In experiments on Si3N4 (P31c), the optical gap is 5.6 eV (powder, diffuse reflectance edge). At the HSE06@PBE level, α-trisilicon tetranitride shows a computed band gap of 6.1 eV.